{"formula": "tetragonal LiAlSi", "sg": "P4/nmm, No. 129", "xc": "WC", "density of states within about 0.4 eV of the Fermi level [states/eV per atom]": 0.175}
{"formula": "A15 Ta3Au", "sg": "Pm-3n", "case": "Zn substituting for Au, 25% Zn", "xc": "PBEsol", "density of states within about 0.4 eV of the Fermi level [states/eV per atom]": 0.847}
{"formula": "rhombohedral Ga3In2Sb5", "sg": "R3m, No. 160", "case": "neutral vacant Sb site (site 1 of 5), 30-atom simulation cell", "xc": "PBE", "density of states within about 0.4 eV of the Fermi level [states/eV per atom]": 0.186}
{"formula": "hexagonal FeTe", "sg": "P63/mmc", "case": "(11-20) surface, 6.0 Å film", "xc": "PBEsol", "density of states within about 0.4 eV of the Fermi level [states/eV per atom]": 1.127, "spin polarisation near the Fermi level [%]": -42.69, "largest spin moment on one atom [μB]": 1.878}
{"formula": "tetragonal LaAuAl3", "sg": "I4mm, No. 107", "case": "neutral Al on the Au site, 25-atom simulation cell", "xc": "PBE", "density of states within about 0.4 eV of the Fermi level [states/eV per atom]": 0.269}
{"formula": "cubic Zr3Cu2Zn", "sg": "Fd-3m, No. 227", "case": "neutral Cu on the Zr site, 24-atom simulation cell", "xc": "PBEsol", "density of states within about 0.4 eV of the Fermi level [states/eV per atom]": 0.970}
{"formula": "trigonal W3TaS7Se", "sg": "P3m1, No. 156", "xc": "LDA", "density of states within about 0.4 eV of the Fermi level [states/eV per atom]": 0.182}
{"formula": "orthorhombic Ti2NbN3", "sg": "Immm, No. 71", "case": "neutral vacant Nb site, 30-atom simulation cell", "xc": "LDA", "density of states within about 0.4 eV of the Fermi level [states/eV per atom]": 0.405}
{"formula": "MAX-phase niobium gallium carbide", "xc": "LDA", "density of states within about 0.4 eV of the Fermi level [states/eV per atom]": 0.415}
{"formula": "tetragonal HfZrNb2O8", "sg": "P422, No. 89", "xc": "PBE", "remark": "doubtful", "density of states within about 0.4 eV of the Fermi level [states/eV per atom]": 0.537}
{"formula": "B2 TiRu", "case": "neutral vacant Ti site, 32-atom simulation cell", "xc": "optB86b-vdW", "density of states within about 0.4 eV of the Fermi level [states/eV per atom]": 0.386}
{"formula": "orthorhombic AgAl3", "sg": "Cmmm, No. 65", "case": "Cu substituting for Ag, site fraction 1/8", "xc": "PBEsol", "density of states within about 0.4 eV of the Fermi level [states/eV per atom]": 0.358}
{"formula": "WMoB4", "sg": "R3m", "case": "neutral Mo vacancy, 24-atom cell", "xc": "LDA", "density of states within about 0.4 eV of the Fermi level [states/eV per atom]": 0.271}
{"formula": "cubic LuFe2", "sg": "Fd-3m, No. 227", "xc": "LAK", "density of states within about 0.4 eV of the Fermi level [states/eV per atom]": 0.808, "spin polarisation near the Fermi level [%]": -65.91, "largest spin moment on one atom [μB]": 2.738, "lab value": "ordered moment = 1.67 μB (for Fe, polarized neutron scattering)"}
{"formula": "orthorhombic platinum monosilicide", "sg": "Pnma, No. 62", "case": "Al substituting for Si, site fraction 1/16", "xc": "PBE", "density of states within about 0.4 eV of the Fermi level [states/eV per atom]": 0.252}
{"formula": "rhombohedral Ti3HfCN3", "sg": "R3m, No. 160", "case": "Bi substituting for Hf, site fraction 1/4", "xc": "PBEsol", "density of states within about 0.4 eV of the Fermi level [states/eV per atom]": 0.344}
{"formula": "monoclinic CoCu4", "sg": "C2/m, No. 12", "case": "Ni substituting for Cu (next to 2 Co and 10 Cu), Ni doping level: 12.5%", "xc": "WC", "density of states within about 0.4 eV of the Fermi level [states/eV per atom]": 0.790, "spin polarisation near the Fermi level [%]": -52.42, "net spin moment of the cell [μB]": 3.161, "largest spin moment on one atom [μB]": 1.469}
{"formula": "tungsten(IV) telluride", "case": "Nb substituting for W in a sheet, Nb doping level: 12.5%", "xc": "PBEsol", "density of states within about 0.4 eV of the Fermi level [states/eV per atom]": 0.257}
{"formula": "monoclinic YCI", "sg": "C2/m, No. 12", "case": "neutral vacant Y site, 24-atom simulation cell", "xc": "optB88-vdW", "density of states within about 0.4 eV of the Fermi level [states/eV per atom]": 0.216}
{"formula": "orthorhombic TaTi3Si3Ge", "sg": "Pmm2, No. 25", "case": "vanadium substituting for Ti (site 1 of 3), site fraction 1/12", "xc": "r2SCAN+SOC", "density of states within about 0.4 eV of the Fermi level [states/eV per atom]": 0.530}
{"formula": "hexagonal NbMoS4", "sg": "P-6m2, No. 187", "case": "neutral Nb on the Mo site, 24-atom simulation cell", "xc": "GFN1-xTB (tight binding)", "density of states within about 0.4 eV of the Fermi level [states/eV per atom]": 0.696}
{"formula": "tetragonal RuPd2NiGe2", "sg": "P-4m2, No. 115", "case": "Au substituting for Pd, site fraction 1/8", "xc": "PBE", "remark": "doubtful", "density of states within about 0.4 eV of the Fermi level [states/eV per atom]": 0.665}
{"formula": "L10 PdPt", "case": "neutral Pt on the Pd site, 32-atom simulation cell", "xc": "r2SCAN", "remark": "doubtful", "density of states within about 0.4 eV of the Fermi level [states/eV per atom]": 1.486}
{"formula": "trigonal PtPBr", "sg": "P3m1, No. 156", "case": "neutral vacant P site, 27-atom simulation cell", "xc": "r2SCAN", "density of states within about 0.4 eV of the Fermi level [states/eV per atom]": 0.335}